Computed values

HfZr3C3N (R3m) (+2.4% equibiaxial strain in (0001)) was studied in PET-OMAD-S (machine-learned potential), where its energy relative to the unstrained structure equals 18.97 meV/atom and its average in-plane normal stress (+ tensile, − compressive) equals 10.06 GPa.
Within PET-OMat-S (machine-learned potential), PdPt3 (Pmmm) is found to have an atomic volume of 15.5 A^3/atom.
Within PET-MAD-S 1.6 (machine-learned potential), Y4IrCuZn2 (R-3m) is found to have a bulk modulus B0 of 74 GPa.
YLuAl2O6 (I-42m) was studied in PBEsol, where its atomic volume equals 9.9 A^3/atom.
Within MACE-MPA-0 (machine-learned potential), Ba2AsVO6 (Amm2) is found to have a bulk modulus B0 of 62 GPa.
Within r2SCAN, L12 ScPd3 (Pm-3m) is found to have a theoretical band gap of 0.00 eV.
Within HSE06, PbSiS3 (R3c) is found to have a theoretical band gap of 2.10 eV.
ordered Sn0.5Si0.5O2 (Cc) ([010], [001] shear strain component = +3.6%) was studied in PBE, where its theoretical band gap equals 3.00 eV.
Pt3Ni4Ge3Si (P3m1) was studied in r2SCAN, where its formation energy from the elements equals -0.31 eV atom⁻¹.
NaBiS2 (R-3m) was studied in PET-OMat-S+D3(BJ) (machine-learned potential), where its atomic volume equals 23.2 A^3/atom.
Al3P2As (P3m1) (-1.6% equibiaxial strain in (0001)) was studied in GW (G0W0@LDA), where its theoretical minimum direct band gap equals 3.005 eV.
Within PBE, Li2InPb (Fm-3m) (+1% equibiaxial strain in (001)) is found to have an atomic volume of 21.6 A^3/atom.
Within PBE, CaPd2As2 (I4/mmm) is found to have a D(E) averaged from about 0.2 eV below to about 0.2 eV above EF of 0.385 states/eV per atom.
SnZn4S5 (R3m) was studied in PBE, where its theoretical band gap equals 1.45 eV.
Pt2Si3C3Sn2 (P3m1) (+2.4% biaxial strain in the (11-20) plane, other dimensions held) was studied in rVV10, where its average nearest-neighbor distance equals 2.135 Å, its shortest bond length from Sn to its first coordination sphere equals 2.183 Å and its first-shell Sn bond distance (max.) equals 2.345 Å.
Within WC, SrAgSF (P4/nmm) is found to have a theoretical band gap of 1.14 eV.
Sc2FeAlO6 (P4/mmm) (P = 12 GPa) was studied in RPBE, where its net spin moment equals 0.16 Bohr magnetons per atom.
Within PBE+D3, cubic CsPbF3 (remark: doubtful) is found to have a lowest optical phonon frequency at Γ (imaginary shown as negative) of 31.22 1/cm.
Within LDA, ScAlO3 (R3c) (-1.6% biaxial strain in the (0001) plane) is found to have an atomic volume of 9.3 A^3/atom. When unstrained ScAlO3 (Pnma) is measured, the volume is 9.30 Å³/atom (diffraction).
Within LDA, a sheet of PbSe (-2% biaxial strain in its plane) is found to have a lowest optical phonon frequency at Γ (imaginary shown as negative) of 40.65 1/cm.
Within PBE, Heusler MnCo2Si (Fm-3m) (remark: doubtful: it includes the strain energy of another functional's geometry) is found to have a formation energy from the elements of -0.41 eV atom⁻¹. Experiment gives MnCo2Si (Fm-3m) a formation enthalpy of -169.6 kJ/mol (powder, 298 K, high-temperature direct synthesis calorimetry).
Within vdW-DF-C09, Pb2LaTaO6 (P4/mmm) (remark: doubtful: it includes the strain energy of another functional's geometry) is found to have a formation energy from the elements of -2.15 eV atom⁻¹.
Within PBE0, ordered Mg0.2Zn0.8S (R3m) (+1.5% equibiaxial strain in (0001)) is found to have a theoretical band gap of 3.89 eV.
RuNiAl3 (I4mm) (P = 2.5 GPa) was studied in PBE, where its D(E) averaged from about 0.2 eV below to about 0.2 eV above EF equals 0.318 states/eV per atom.